{"compound": "MnSi", "space_group": "P2₁3, cubic", "system": "with the lattice vectors of RhSi", "method": "HSE", "total magnetic moment per atom [μ_B/atom]": 1.39, "experiment": "unstrained MnSi (cubic B20, P213): saturation moment per atom 0.2 μB (single crystal, SQUID magnetometry)"}
{"compound": "Ni₂PClBr₂", "system": "2D sheet", "method": "GGA-PBE", "total magnetic moment per atom [μ_B/atom]": 0.21}
{"compound": "LaYTi₂O₆", "space_group": "Pm, monoclinic", "system": "with the lattice vectors of LaYSc₂O₆", "method": "GGA-PBEsol", "total magnetic moment per atom [μ_B/atom]": 0.20}
{"compound": "VCr₂AlO₆", "space_group": "R3, rhombohedral", "system": "+2% biaxial strain in (0001), no Poisson relaxation", "method": "GGA-PBE", "remark": "not the ground state", "total magnetic moment per atom [μ_B/atom]": 0.80}
{"compound": "LiYCrO₄", "space_group": "P2₁/c, monoclinic", "method": "r²SCAN", "total magnetic moment per atom [μ_B/atom]": 0.29}
{"compound": "Ca₅Mg₄Co₂", "space_group": "Pbam, orthorhombic", "method": "GGA-PBE", "total magnetic moment per atom [μ_B/atom]": 0.00}
{"compound": "ReSSe", "space_group": "P-6m2", "system": "on the lattice of WSSe", "method": "GGA-PBE", "total magnetic moment per atom [μ_B/atom]": 0.02}
{"compound": "Na2IrO3", "space_group": "C2/m", "method": "rSCAN", "total magnetic moment per atom [μ_B/atom]": 0.17}
{"compound": "VPt₃Te₈", "space_group": "P2/m, monoclinic", "method": "LDA", "total magnetic moment per atom [μ_B/atom]": 0.16}
{"compound": "SbVTe₄", "space_group": "P6̄m2, hexagonal", "method": "LDA", "total magnetic moment per atom [μ_B/atom]": 0.14}
{"compound": "MoVN₂", "space_group": "P4/mmm, tetragonal", "system": "with the lattice vectors of NbVN₂", "method": "r²SCAN", "remark": "doubtful", "total magnetic moment per atom [μ_B/atom]": 0.14}
{"compound": "NdNi₃C", "space_group": "Pm3̄m, cubic", "method": "GGA-PBEsol", "total magnetic moment per atom [μ_B/atom]": 0.48}
{"compound": "CaMn₂As₂", "space_group": "P3̄m1, trigonal", "system": "+2% (0001) biaxial strain", "method": "revPBE", "total magnetic moment per atom [μ_B/atom]": 0.00}
{"compound": "VSnSe₄", "space_group": "P3̄m1, trigonal", "system": "+2.25% (0001) biaxial strain", "method": "r²SCAN+rVV10", "total magnetic moment per atom [μ_B/atom]": 0.19}
{"compound": "RbPCrO₄", "space_group": "Pna2₁, orthorhombic", "method": "r²SCAN", "total magnetic moment per atom [μ_B/atom]": 0.00}
{"compound": "Pd₃Ni₃Mn₂N₂", "space_group": "P4mm, tetragonal", "system": "with the lattice vectors of Pd₃Ni₃Zn₂N₂", "method": "GGA-PBE", "total magnetic moment per atom [μ_B/atom]": 1.00}
{"compound": "Na₄NiO₃", "space_group": "Cc, monoclinic", "method": "PBE+U", "total magnetic moment per atom [μ_B/atom]": 0.25}
{"compound": "RbAlVO₄", "space_group": "Cm, monoclinic", "method": "r²SCAN", "total magnetic moment per atom [μ_B/atom]": 0.00}
{"compound": "ordered EuS₀.₅Te₀.₅", "space_group": "P4/mmm, tetragonal", "method": "GGA-PBEsol", "total magnetic moment per atom [μ_B/atom]": 3.48}
{"compound": "Ge₂VSbTe₅", "space_group": "P3m1, trigonal", "system": "-1.6% (0001) biaxial strain", "method": "HSE", "total magnetic moment per atom [μ_B/atom]": 0.24}
{"compound": "Ni₂Si", "space_group": "P6₃/mmc, hexagonal", "system": "with the lattice vectors of Ni₂Ge", "method": "GGA-PBEsol", "total magnetic moment per atom [μ_B/atom]": 0.00}
{"compound": "MnZn₃", "space_group": "Pm3̄m, cubic", "method": "GGA-PBEsol", "remark": "not the ground state", "total magnetic moment per atom [μ_B/atom]": 0.60}
{"compound": "ordered Cr₂S₁.₅Se₁.₅", "space_group": "R3, rhombohedral", "system": "uniaxial strain ∥ [0001]: -0.8%", "method": "GGA-PBE", "total magnetic moment per atom [μ_B/atom]": 0.00}
{"compound": "Fe₂CoPdB₂", "space_group": "Pma2, orthorhombic", "method": "GGA-PBEsol", "total magnetic moment per atom [μ_B/atom]": 0.82}
{"compound": "SrBiFeMnO₆", "space_group": "R3, rhombohedral", "system": "uniaxial strain ∥ [0001]: -3%", "method": "LDA", "total magnetic moment per atom [μ_B/atom]": 0.79}
{"compound": "TaCoIr", "space_group": "Imma, orthorhombic", "method": "r²SCAN", "total magnetic moment per atom [μ_B/atom]": 0.52}
{"compound": "FeGeSi", "space_group": "Ima2, orthorhombic", "system": "AFM, alternating (110) planes", "method": "GGA-PBEsol", "total magnetic moment per atom [μ_B/atom]": 0.00}
{"compound": "HfVS₄", "space_group": "P6̄m2, hexagonal", "system": "-0.8% (0001) biaxial strain", "method": "PBE+D3(BJ)", "total magnetic moment per atom [μ_B/atom]": 0.13}
{"compound": "CaMn₆O₈", "space_group": "Fm3̄m, cubic", "method": "r²SCAN", "total magnetic moment per atom [μ_B/atom]": 1.73}
{"compound": "CoFe", "space_group": "R3̄m, rhombohedral", "method": "r²SCAN+rVV10", "total magnetic moment per atom [μ_B/atom]": 2.30, "experiment": "CoFe (CsCl type (B2), Pm-3m): saturation moment per atom 2.35 μB (atomically ordered)"}
{"compound": "CoCu", "space_group": "Cmmm, orthorhombic", "system": "at a pressure of 5 GPa", "method": "GGA-PBEsol", "total magnetic moment per atom [μ_B/atom]": 0.81}
{"compound": "TiCo₂Ta", "space_group": "P4/mmm, tetragonal", "system": "+2.4% [001]/[110] shear strain", "method": "GGA-PBE", "total magnetic moment per atom [μ_B/atom]": 0.00}